Computed values

Crystal, Symmetry, System, Functional, Remark, Result, observed
NaCl-type gallium(III) antimonide, -, -, r²SCAN, -, formation energy 0.06 eV per atom, "GaSb (F-43m): formation enthalpy -41.9 kJ/mol, or -0.217 eV per atom"
U3Si2Ge2, I4/mmm, -, HSE06, doubtful: it includes the strain energy of another functional's geometry, formation energy -0.29 eV per atom, -
monoclinic Sb2RuFeO6, Cm, "ε = -4.5% along [100], all other strain components zero", CHGNet 0.3.0 (machine-learned potential), doubtful: it relaxed to a cell whose proportions differ from the given one's by over 8%, "energy relative to the unstrained cell 6.960 meV/atom; uniaxial stress, positive in tension -3.344 GPa", -
tetragonal CrMnPd6, P4/mmm, -, GAM, doubtful: it includes the strain energy of another functional's geometry, formation energy -0.14 eV per atom, -
BaCuO6I, P-31c, -, PBEsol+DMFT, -, theoretical band gap 2.53 eV, -
V2Fe, I4/mmm, -, r²SCAN, doubtful, volume 12.6 Å³ per atom, -
layered lithium niobite, -, -2.4% uniaxial strain parallel to [11-20], Hartree-Fock, -, theoretical smallest direct gap 8.216 eV, -
triclinic ZnCdMnNbO6, P1, non-spin-polarized, HISS, -, energy relative to the ferromagnetic start 2679 meV per Mn atom, -